Calculated properties

- Li3NbO4 (space group Pmn21): PBE0 volume 11.2 Å³ per atom [experiment: Li3NbO4 (C2/m): volume 9.39 Å³/atom (20 K, diffraction)]
- Zn3CuMg2 (space group P63/mmc, #194): DFT-r2SCAN volume 15.4 Å³ per atom
- chalcopyrite GaCuS2: HSE06+D3 volume 18.2 Å³ per atom [experiment: volume 18.75 Å³/atom (diffraction)]
- Mg3B16 (space group Pm, #6): DFT-r2SCAN volume 9.3 Å³ per atom
- ordered TeI0.5Cl0.5 (space group C2/m, #12): HSE06+D3 volume 32.4 Å³ per atom
- Pt2Ba (space group P6/mmm, #191): DFT-r2SCAN volume 25.9 Å³ per atom
- ICl3 (space group P-1, #2): r²SCAN+D4 volume 30.5 Å³ per atom [experiment: volume 29.24 Å³/atom (123 K, diffraction)]
- BeP8 (space group P-31m, #162): DFT-r2SCAN volume 14.2 Å³ per atom
- CuRbCs2S2 (space group P42/mnm, #136): r²SCAN+rVV10 volume 38.3 Å³ per atom
- YSiB3O8 (space group P212121, #19): DFT (LDA) volume 9.2 Å³ per atom
- AlCaLiN2 (space group P3m1, #156): DFT-r2SCAN volume 11.1 Å³ per atom
- PbCaSe2 (space group R-3m, #166): rev-vdW-DF2 volume 27.7 Å³ per atom
- NaIO3 (space group R3c, #161): DFT-r2SCAN volume 15.6 Å³ per atom [experiment: NaIO3 (Pna21): volume 14.94 Å³/atom (diffraction)]
- tetragonal Ti3Bi4O12: DFT-r2SCAN volume 12.5 Å³ per atom [experiment: Ti3Bi4O12 (Fmmm): volume 12.97 Å³/atom (diffraction)]
- Li2AlTeI3 (space group Cm): r²SCAN+rVV10 volume 33.9 Å³ per atom
- Zr2Te4O11Cl2 (space group P-1, #2): r²SCAN+rVV10 volume 16.8 Å³ per atom [experiment: volume 16.95 Å³/atom (100 K, diffraction)]
- Pd6Y2B (space group P4/mmm, #123): DFT-r2SCAN volume 16.3 Å³ per atom
- Nb3CuB4 (space group Pmmm): DFT-r2SCAN volume 10.6 Å³ per atom
- Al4YCa (space group F-43m, #216): DFT-r2SCAN volume 20.6 Å³ per atom
- ZnCdSrP2 (space group P21/m, #11): DFT-r2SCAN volume 22.2 Å³ per atom
- Y5Ir3 (space group P63/mcm): r²SCAN+rVV10 volume 23.1 Å³ per atom
- Mg6Ca2SrN6 (space group P-3m1, #164): DFT-r2SCAN volume 13.5 Å³ per atom
- BeB2S4 (space group P42/m, #84): DFT-r2SCAN volume 24.0 Å³ per atom
- YSrSb (space group I4/mmm, #139): r²SCAN+rVV10 volume 33.1 Å³ per atom
- Sc3SnC (space group Pm-3m): r²SCAN+rVV10 volume 18.4 Å³ per atom
- GaHgMgLi (space group F-43m, #216): DFT-r2SCAN volume 18.3 Å³ per atom
- Co2CaSi2 (space group I4/mmm, #139): DFT-r2SCAN volume 14.8 Å³ per atom
- o-MAX AlMo2TiC2: DFT-r2SCAN volume 12.1 Å³ per atom
- SrPd3Cu2 (space group P6/mmm): DFT-PBEsol volume 17.0 Å³ per atom
- Ag3Pd2Sr (space group Amm2, #38): DFT-r2SCAN volume 20.2 Å³ per atom
- BaAg2GeSe4 (space group I222, #23): DFT-r2SCAN volume 27.1 Å³ per atom [experiment: volume 26.44 Å³/atom (diffraction)]
- InS2H (space group P3m1, #156): DFT-r2SCAN volume 20.2 Å³ per atom